{"compound": "MoRhCu", "space_group": "Imm2, No. 44", "method": "DFT-PBEsol", "remark": "doubtful", "EPC constant λ": 0.606, "electronic mean free path at T = 300 K [nm]": 4.675}
{"compound": "ScZrCuZn", "space_group": "P4mm", "system": "on the lattice of ScZrAuZn", "method": "DFT-HSE06", "calculated bandgap energy [eV]": 0.00}
{"compound": "Mo2Ni", "space_group": "I4/mcm, No. 140", "system": "keeping the Ta2Ni lattice", "method": "PET-OMat-S (machine-learned potential)", "minimum optical phonon frequency ω_min at the Γ point (imaginary modes negative) [cm^-1]": 88.86}
{"compound": "Nb3Bi", "space_group": "Pm-3n", "method": "DFT-HSE06", "remark": "doubtful: it includes the strain energy of another functional's geometry", "formation energy [eV/atom]": -0.13}
{"compound": "BaAuIn3", "space_group": "I4mm, No. 107", "method": "DFT-PBEsol", "average volume per atom [Å3/atom]": 27.0}
{"compound": "Na2TeSOF4", "space_group": "Cm", "method": "SevenNet-l3i5+D3(BJ) (machine-learned potential)", "average volume per atom [Å3/atom]": 16.7}
{"compound": "YZn2Ge", "space_group": "P4/mmm, No. 123", "method": "AM05", "average volume per atom [Å3/atom]": 18.1}
{"compound": "Sn3WS6Se2", "space_group": "P3m1, No. 156", "method": "optB86b-vdW", "remark": "doubtful: it includes the strain energy of another functional's geometry", "formation energy [eV/atom]": -0.44}
{"compound": "HfS2", "space_group": "Pbca, No. 61", "method": "DFT-r2SCAN", "remark": "without LO-TO splitting", "highest optical phonon frequency at Γ [cm^-1]": 397, "experiment": "HfS2 (1T, P-3m1): highest zone-centre phonon 340.2 cm⁻¹ (300 K, Raman scattering)"}
{"compound": "RuCuIn", "space_group": "P4/nmm, No. 129", "method": "vdW-DF-cx", "remark": "doubtful: it includes the strain energy of another functional's geometry", "formation energy [eV/atom]": 0.09}
{"compound": "Rb2PdF3Br", "space_group": "Amm2, No. 38", "method": "DFT-r2SCAN", "formation energy [eV/atom]": -2.15}
{"compound": "Mg2CdZnTe4", "space_group": "Amm2", "method": "r2SCAN+rVV10", "average volume per atom [Å3/atom]": 32.3}
{"compound": "Zr3Ti3CuSe2", "space_group": "P-62m, No. 189", "method": "rev-vdW-DF2", "mean density of states in a window of roughly ±0.2 eV centred on EF [states/eV per atom]": 0.566}
{"compound": "wurtzite BeO", "space_group": "P63mc, No. 186", "system": "+2.4% uniaxial strain parallel to [1-100]", "method": "DFT-r2SCAN", "calculated bandgap energy [eV]": 8.31, "experiment": "unstrained BeO (P63mc): band gap 10.5 eV"}
{"compound": "CaB2O4", "space_group": "Cccm", "method": "N12", "CBM effective mass [m0]": 1.29}
{"compound": "H3OI", "space_group": "R3m, No. 160", "system": "keeping the H3OBr lattice", "method": "DFT (LDA)", "remark": "doubtful: it relaxed to a cell whose proportions differ from the given one's by over 8%", "calculated bandgap energy [eV]": 5.45}
{"compound": "Li3As", "space_group": "Fm-3m, No. 225", "method": "DFT-r2SCAN", "minimum optical phonon frequency ω_min at the Γ point (imaginary modes negative) [cm^-1]": 181.9}
{"compound": "ordered Mg0.25Hg0.75S", "space_group": "C2/m, No. 12", "method": "DFT-PBEsol", "remark": "doubtful: two programs disagree under PBEsol", "CBM effective mass [m0]": 0.44}
{"compound": "LiSrAs", "space_group": "P-6m2, No. 187", "method": "PBEsol+D3(BJ)", "calculated bandgap energy [eV]": 0.56}
{"compound": "CdSbBr", "space_group": "P21/m", "system": "on the lattice of CdSbI", "method": "r2SCAN+D3(BJ)", "remark": "without LO-TO splitting", "highest optical phonon frequency at Γ [cm^-1]": 193}
{"compound": "Zn7S3Te4", "space_group": "Imm2, No. 44", "method": "DFT-PBEsol", "transverse sound velocity vt of the polycrystalline aggregate [km/s]": 2.282, "θD from elastic constants [K]": 263.4}
{"compound": "BaMgSe2", "space_group": "P63/mmc, No. 194", "method": "DFT-PBEsol", "remark": "doubtful: two programs disagree under PBEsol", "CBM effective mass [m0]": 0.19}
{"compound": "RbKBaSrI6", "space_group": "R3", "method": "DFT-PBEsol", "formation energy [eV/atom]": -1.81}
{"compound": "ZrSiC2", "space_group": "P3m1, No. 156", "method": "LDA (VWN)", "CBM effective mass [m0]": 0.24}
{"compound": "Li2BiSbO4", "space_group": "P2/m, No. 10", "method": "DFT-PBEsol", "hole effective mass (harmonic mean over directions) [m0]": 1.111, "GH [GPa]": 18.52, "aggregate Young's modulus Y (VRH) [GPa]": 51.38, "VRH Poisson's ratio": 0.387, "isotropic aggregate VP [km/s]": 3.910}
{"compound": "BaAgI2Br", "space_group": "C2, No. 5", "method": "GW (G0W0@r2SCAN)", "calculated direct band gap [eV]": 4.627}
{"compound": "ZnAg5", "space_group": "P4/mmm, No. 123", "method": "PET-OMAD-S (machine-learned potential)", "average volume per atom [Å3/atom]": 16.1}
{"compound": "ordered Cs0.5Li0.5H2N", "space_group": "Pm, No. 6", "method": "DFT-r2SCAN", "CBM effective mass [m0]": 0.48}
{"compound": "BiSeBr", "space_group": "P21/m", "system": "+3.38% shear strain between [010] and [100]", "method": "PBEsol+D3(BJ)", "ΔE vs. the undeformed cell [meV atom⁻¹]": 1.108, "shear stress [GPa]": 0.359}
{"compound": "Hg7Se6Te", "space_group": "R3m", "system": "at 0.5 GPa", "method": "DFT-PBEsol", "remark": "without LO-TO splitting", "highest optical phonon frequency at Γ [cm^-1]": 178}
{"compound": "CeFeGe3", "space_group": "I4mm, No. 107", "method": "rSCAN", "average volume per atom [Å3/atom]": 17.9}
{"compound": "Cu2CdSiS2Te2", "space_group": "C2, No. 5", "system": "+2% [001] uniaxial strain, lateral dimensions fixed", "method": "DFT-HSE06", "calculated direct band gap [eV]": 1.568, "ΔE vs. the undeformed cell [meV atom⁻¹]": 2.415, "uniaxial stress σ (positive in tension) [GPa]": 1.627}